hybrid DFT (HSE06) predicts that CrTi4 [I4/m, #87] (+3% biaxial strain in the (001) plane, other dimensions held) (remark: without LO-TO splitting) has an ω_max(Γ) of 288 cm⁻¹. DFT (r2SCAN) gives In2Ba3O6 [I4/mmm, #139] (+3% shear strain between [110] and [001]) (remark: without LO-TO splitting) an ω_max(Γ) of 567 cm⁻¹. DFT (PBEsol) gives PtTa [Amm2, #38] (on the lattice of MoPt) (remark: without LO-TO splitting) an ω_max(Γ) of 209 cm⁻¹. DFT (r2SCAN) gives Mg3BN3 [P4/mmm, #123] (at 10 GPa) (remark: without LO-TO splitting) an ω_max(Γ) of 1831 cm⁻¹. In the lab, unstrained AgGaS2 (I-42d) shows a highest zone-centre phonon of 368 cm⁻¹ (a transverse E mode). MACE-MPA-0 (machine-learned potential) gives chalcopyrite AgGaS2 [I-42d] (+1.2% uniaxial strain along [110]) (remark: without LO-TO splitting) an ω_max(Γ) of 325 cm⁻¹. In the lab, unstrained Se (trigonal, P3121) shows a highest zone-centre phonon of 233 cm⁻¹ (vibrational spectroscopy). rev-vdW-DF2 predicts that trigonal Se [P3121] (+3% biaxial strain in the (0001) plane) (remark: without LO-TO splitting) has an ω_max(Γ) of 202 cm⁻¹. SevenNet-l3i5 (machine-learned potential) predicts that RuTiSr2O6 [I4/m, #87] (at 20 GPa) (remark: without LO-TO splitting) has an ω_max(Γ) of 874 cm⁻¹. hybrid DFT (HSE06) predicts that GePb3C3Sn [R3m, #160] (remark: without LO-TO splitting) has an ω_max(Γ) of 645 cm⁻¹. PET-OMAD-S (machine-learned potential) predicts that WHfC [P31m, #157] (remark: without LO-TO splitting) has an ω_max(Γ) of 668 cm⁻¹. PET-OMat-S (machine-learned potential) predicts that ordered Ga0.25Al0.75P0.75Sb0.25 [Cm, #8] (remark: without LO-TO splitting) has an ω_max(Γ) of 410 cm⁻¹. PET-OMat-S (machine-learned potential) gives SnMgLi2Te4 [P2/m, #10] (remark: without LO-TO splitting) an ω_max(Γ) of 231 cm⁻¹. DFT (PBEsol) gives CuFr5O2Te [P4/mmm, #123] (remark: without LO-TO splitting) an ω_max(Γ) of 603 cm⁻¹. DFT (PBEsol) gives WVHf [P3m1, #156] (remark: without LO-TO splitting) an ω_max(Γ) of 210 cm⁻¹. DFT (PBEsol) predicts that RhLaP [P-6m2, #187] (remark: without LO-TO splitting) has an ω_max(Γ) of 318 cm⁻¹. PET-OMat-S (machine-learned potential) gives ordered In0.2Al0.8P0.8Sb0.2 [R3m, #160] (+3% uniaxial strain along [11-20]) (remark: without LO-TO splitting) an ω_max(Γ) of 437 cm⁻¹. PET-OMAD-S (machine-learned potential) gives ordered Sn0.375Si0.125Ge0.5 [R3m, #160] (remark: without LO-TO splitting) an ω_max(Γ) of 361 cm⁻¹. DFT (PBEsol) gives β-Y2Si2O7 [C2/m] (remark: without LO-TO splitting) an ω_max(Γ) of 1057 cm⁻¹. PET-MAD-S 1.6 (machine-learned potential) gives RbBrCl2 [R-3m] (remark: without LO-TO splitting) an ω_max(Γ) of 267 cm⁻¹. PET-MAD-S 1.6+D3(BJ) (machine-learned potential) gives Ta2O5 [Pmmn] (on the lattice of V2O5) (remark: without LO-TO splitting) an ω_max(Γ) of 1121 cm⁻¹. r2SCAN+D3(BJ)-ATM gives ordered Mg0.5Cd0.25Zn0.25S [P-42m, #111] (remark: without LO-TO splitting) an ω_max(Γ) of 356 cm⁻¹. DFT (r2SCAN) predicts that YAl2GaN4 [Pmm2] (remark: without LO-TO splitting) has an ω_max(Γ) of 722 cm⁻¹. MACE-MPA-0 (machine-learned potential) gives Ti4WC5 [P-6m2, #187] (remark: without LO-TO splitting) an ω_max(Γ) of 612 cm⁻¹. MACE-MPA-0 (machine-learned potential) predicts that Ta2SiC [P63/mmc] (remark: without LO-TO splitting) has an ω_max(Γ) of 516 cm⁻¹. DFT (r2SCAN) gives Cr3Si [Fm-3m, #225] (-1.6% uniaxial strain along [001]) (remark: doubtful; without LO-TO splitting) an ω_max(Γ) of 365 cm⁻¹.